First-principles data

Q: What does HSE06 give for Ti3Pt3Ge2Si (Imm2, no. 44) (-1.6% biaxial strain in the (001) plane)?
A: The calculated E_g^dir is 1.781 eV.

Q: What does HSE06 give for YSc2InN4 (Cm, no. 8)?
A: The calculated E_g^dir is 2.426 eV.

Q: What does HSE06+D3 give for ScBi3Sb2Te9 (P3m1, no. 156)?
A: The calculated E_g^dir is 0.656 eV.

Task: estimate the PBE0 result for MgZn4S4Se (Imm2, no. 44).
Answer: calculated E_g^dir 3.891 eV

Q: What does GW (G0W0@HSE06) give for GaInPAs (Pmm2, no. 25) (at 1 GPa)?
A: The calculated E_g^dir is 1.454 eV.

Q: What does evGW0@r²SCAN give for ordered Si0.375Ge0.625 (R3m, no. 160)?
A: The calculated E_g^dir is 1.386 eV.

Task: estimate the DD-RSH-CAM result for Li5HF4 (R-3m, no. 166) (+4.5% biaxial strain in the (0001) plane) (remark: doubtful: the k-mesh, or the interpolation on it, may be too coarse).
Answer: calculated E_g^dir 9.530 eV

Task: estimate the B3PW91 result for TiNAt (Pmmn).
Answer: calculated E_g^dir 0.230 eV

Q: What does mTASK give for LiHfIrSn (F-43m, no. 216)?
A: The calculated E_g^dir is 2.924 eV.

Q: What does r²SCAN+D4 give for tetradymite-type Sb2SeTe2 (R-3m, no. 166) (+3.6% shear strain between [1-100] and [0001]) (remark: doubtful: the gap is so narrow that the bands may be crossed or inverted)?
A: The calculated E_g^dir is 0.124 eV.
Experiment gives unstrained Sb2SeTe2 (R-3m) a band gap of 0.34 eV (296 K, optical transmission).

Q: What does PBEsol give for Pb4SSeTe2 (Imma, no. 74)?
A: The calculated E_g^dir is 0.384 eV.

Q: What does PBEsol give for a sheet of CdBr2?
A: The calculated E_g^dir is 3.321 eV.

Task: estimate the MS2 result for Ba2Bi2O7 (C2/m, no. 12).
Answer: calculated E_g^dir 1.695 eV

Q: What does HSE06 give for Sr2CaTi3O9 (Pm, no. 6)?
A: The calculated E_g^dir is 3.722 eV.

Task: estimate the HSE12 result for chalcopyrite LiGaSe2 (on the lattice of LiAlSe2).
Answer: calculated E_g^dir 3.548 eV
Experimentally, unstrained LiGaSe2 (I-42d) has a band gap of 3.4 eV (powder, optical band gap).

Task: estimate the ωB97X result for C6H17BiN2O5 (P-1, no. 2).
Answer: calculated E_g^dir 7.666 eV

Task: estimate the HSE06@PBE result for ferruccite (NaBF4) (+2.4% uniaxial strain along [001], other dimensions held).
Answer: calculated E_g^dir 10.47 eV

Task: estimate the HSE06 result for KNaNb2O6 (Cm, no. 8).
Answer: calculated E_g^dir 3.389 eV

Task: estimate the HSE06 result for InSeO3H (P-1, no. 2).
Answer: calculated E_g^dir 3.717 eV

Q: What does r2SCAN give for RbKBrI (P4/mmm, no. 123) (+0.8% biaxial strain in the (110) plane)?
A: The calculated E_g^dir is 4.655 eV.

Q: What does PBEsol give for Sr3In2O6 (I4/mmm, no. 139)?
A: The calculated E_g^dir is 1.682 eV.

Q: What does HSE06 give for AlSiO3 (P-31m, no. 162) (-1% uniaxial strain along [1-100])?
A: The calculated E_g^dir is 7.228 eV, the directionally averaged hole effective mass (harmonic mean) is 0.791 m0, the elastic strain energy is 1.138 meV per atom and the applied uniaxial stress (σ > 0 for tension) is -3.417 GPa.

Q: What does r²SCAN+D3(BJ) give for C20H17N3O3 (P1)?
A: The calculated E_g^dir is 3.163 eV.

Task: estimate the mBJ+SOC result for CaTiIrAl (F-43m, no. 216).
Answer: calculated E_g^dir 0.962 eV